CdHgSSe (P3m1, #156) by DFT (PBE) (remark: doubtful) -> shear modulus (Hill average) 14.15 GPa, Young's modulus (Hill average) 38.60 GPa, elastic constant C11 66.84 GPa, elastic constant C12 41.23 GPa, elastic constant C13 32.65 GPa, elastic constant C33 78.20 GPa
galena (PbS) (Fm-3m), +2% uniaxial strain along [110] by DFT (PBEsol) -> energy relative to the unstrained cell 1.943 meV/atom, uniaxial stress, positive in tension 1.257 GPa
CaSe2 (I4/mmm, #139), +2% axial strain in the [001] direction by r²SCAN+rVV10 -> volume 26.9 Å³/atom
PtPd (P4/mmm), on the lattice of FePd by WC -> density of states within about 0.2 eV of the Fermi level 1.505 states/eV per atom, mean Fermi velocity 4.068 10⁵ m/s
Ge3ZrO8 (Amm2, #38) by DFT (PBE) -> calculated smallest direct gap 2.111 eV
Fe8Co5Pd3 (Cmm2), +3% biaxial strain in the (001) plane by PET-OMat-S (machine-learned potential) -> volume 12.9 Å³/atom
O3-type sodium chromium disulfide (R-3m, #166) by vdW-DF-cx -> volume 17.7 Å³/atom; vs experiment: volume 17.67 Å³/atom (4 K, diffraction)
ReSTe (P-6m2, #187) by PBE+D3(BJ) -> volume 20.0 Å³/atom; vs experiment: ReSTe (F-43m): volume 21.11 Å³/atom (296 K, diffraction)
CuCrNI (R3m, #160) by rev-vdW-DF2 (remark: not the ground state) -> density of states within about 0.2 eV of the Fermi level 0.535 states/eV per atom, mean Fermi velocity 2.464 10⁵ m/s, spin polarisation near the Fermi level 66.73 %, largest spin moment on one atom 2.997 μB
ordered InSe0.5S0.5 (P63mc, #186), 1 GPa by PET-OMat-S+D3(BJ) (machine-learned potential) -> volume 27.0 Å³/atom
2H delafossite copper gallium oxide by GW (G₀W₀@PBE) -> calculated band gap 2.10 eV; vs experiment: CuGaO2 (phase not stated): optical gap 3.6 eV (direct absorption edge, at F and L points)
CuSnZn2O4 (C2/m, #12), (001) plane strained biaxially by -1.5% by DFT (PBE) -> density of states within about 0.2 eV of the Fermi level 0.217 states/eV per atom, energy relative to the unstrained cell 2.761 meV/atom, mean in-plane stress, positive in tension -2.019 GPa
Pb2HfSnO6 (Pmm2, #25), (001) plane strained biaxially by +1.2% by DFT (PBEsol) -> lattice constant a 4.146 Å, lattice constant b 8.245 Å, lattice constant c 4.119 Å, density 9.525 g/cm³, mean distance to the nearest neighbour 2.140 Å, shortest distance from O to its first shell of neighbours 1.988 Å
Fe2Co (Fmmm) by DFT (PBEsol) -> energy of formation 0.00 eV/atom
SbFeO3 (R3m, #160) by DFT-LDA -> density of states within about 0.2 eV of the Fermi level 0.674 states/eV per atom, spin polarisation near the Fermi level -69.87 %, largest spin moment on one atom 2.160 μB
Te2Ta2S9 (Fdd2, #43) by MACE-MPA-0+D3(BJ) (machine-learned potential) -> volume 23.1 Å³/atom